BaHo2ZnO5 (Pnma): theory against experiment

Static dielectric constant: calculated: BLYP 25; PBEsol 20.2; r2SCAN+D4 18.3; HSE06+D3 17.4; r2SCAN 18.6; PBE0 19.4; RPBE 25.9; r2SCANh 18; PBE 22.7; B3LYP 21.2; LDA 18.6; r2SCAN+rVV10 17.7; revPBE+D3 20.5; HSE06 19.7 | expt.: 17.2 (ceramic, at 9.8 GHz)
Volume: calculated: r2SCAN 13.61 Å³/atom; PBE 13.98 Å³/atom; LDA 12.95 Å³/atom; PBE0 13.62 Å³/atom; r2SCAN+rVV10 13.45 Å³/atom; RPBE 14.43 Å³/atom; HSE06 13.62 Å³/atom; r2SCAN0 13.43 Å³/atom; HSE06+D3 13.21 Å³/atom; revPBE 14.3 Å³/atom; PBE+D3 13.67 Å³/atom; B3LYP 14.09 Å³/atom; PBEsol 13.38 Å³/atom; r2SCANh 13.53 Å³/atom | expt.: 13.85 Å³/atom (diffraction); 13.87 Å³/atom (diffraction)